At the HSE06@PBE level, monoclinic ordered WS0.5Se1.5 [C2/m, monoclinic] shows a calculated smallest direct gap of 1.847 eV.
At the DFT (PBEsol) level, a neutral O vacancy defect (VO) (5-fold site) in rhombohedral Ba3Mn2O8 [R-3m, rhombohedral] (26-atom cell, chemical potentials of the pure elements) shows a formation energy of 3.91 eV.
According to RPBE, the (11-20) rhombohedral In4NP2As surface [R3m, rhombohedral] (4.0 Å thick layer) has an electron affinity of 3.36 eV.
At the DFT-LDA level, Bi substituting for Se in Sb2SSeI2 [Pmc21] (1 in 4) shows a calculated widest gap near the Fermi level of 0.395 eV and a calculated gap between filled and empty levels of 0.000 eV.
According to PBE+D3(BJ), Cl substituting for Se (site 1 of 3) in Mo2SSe3 [Pmn21] (1 in 12) has a substitution energy of 0.68 eV.
According to DFT (PBE), the (100) surface of TiVO4 [I-4m2] (3.7 Å film) has a magnetic moment of 0.12 μB per atom.
At the HSE03 level, Ge substituting for In in β-InSe [P63/mmc] (under -4.5% of biaxial strain in the (0001) plane, 1 in 16) shows a calculated widest gap near the Fermi level of 0.759 eV and a calculated gap between filled and empty levels of 0.000 eV. Experiment gives undoped InSe (P63/mmc) a band gap of 1.34 eV (12 K, photoluminescence).
At the DFT-LDA level, MoTe2 [P21/m] shows a density of states within about 0.4 eV of the Fermi level of 0.375 states/eV per atom.
According to rev-vdW-DF2, hexagonal FeVTe4 [P-6m2, hexagonal] has a density of states within about 0.4 eV of the Fermi level of 0.670 states/eV per atom, a spin polarisation near the Fermi level of -21.31 % and a largest spin moment on one atom of 1.648 μB.
According to DFT (r2SCAN), tetragonal Pt5HgP [P4/mmm, tetragonal] has a lattice constant a of 3.934 Å and a lattice constant c of 7.195 Å.
At the DFT (r2SCAN) level, the (110) full-Heusler TiCo2Sn surface (4.2 Å thick layer) (remark: doubtful: it includes the strain energy of another functional's geometry) shows a surface energy of 1.91 J/m².
At the DFT (PBEsol) level, a neutral O vacancy defect (VO) (3-fold site) in hexagonal InAlO3 [P63/mmc, hexagonal] (cell size N_atoms = 30) shows a mean outward shift of the defect site's first shell of neighbours of 0.000 Å and a largest shift of a host atom of 0.042 Å.
At the PBE+D3(BJ) level, Bi substituting for Se (site 2 of 3) in Mo2Se3Te [P3m1] (1 in 12) (remark: doubtful) shows a net spin moment of the cell of 0.263 μB and a largest spin moment on one atom of 0.038 μB.
At the DFT (PBE) level, the (110) surface of LiCaMg2 [P4/mmm] (7.7 Å film) shows a surface energy of 0.58 J/m².
At the DFT (r2SCAN) level, I at the Se position (ISe) in orthorhombic ordered PbS0.75Se0.25 [Pmmm, orthorhombic] (1-in-4 replacement) (remark: doubtful) shows a substitution energy of 1.06 eV.
At the BLYP level, a neutral Ta interstitial in TaC [P63/mmc] (32-atom cell) shows a density of states within about 0.4 eV of the Fermi level of 0.380 states/eV per atom.